DFT results

RaCa2Sb2 (P-3m1) by PBEsol -> lowest zone-center optical phonon frequency (negative if imaginary) 61.32 cm⁻¹
Ti2CoPd (Cmmm) by WC -> DOS near EF (about ±0.4 eV) 1.191 states/eV per atom
NbCoTe2 (P3m1) by LDA -> cell volume per atom 22.2 Å^3/atom; vs measured: NbCoTe2 (Cmce): volume 22.05 Å³/atom (diffraction)
Pb4SnSSe4 (C2/m), (100) surface, 12.3 Å film by PBEsol -> surface energy σ 0.43 J m⁻²
NiPt (C2/m), neutral vacant platinum site (next to 8 Ni and 4 Pt), Ni-rich case, periodic cell with 32 atoms by MACE-MPA-0 (machine-learned potential) -> formation energy E_f 1.53 eV
InGaPAs (P-4m2), Se substituting for P (next to 4 In), 1 in 8 by r²SCAN+D3(BJ)-ATM -> energy of substitution 0.37 eV
MgSc4Ag5 (P4/mmm) by r2SCAN -> cell volume per atom 19.6 Å^3/atom
BSi2P (I-42d) by PBEsol (remark: doubtful: the gap is so narrow that the bands may be inverted) -> mh* (harmonic average over directions) 0.292 mₑ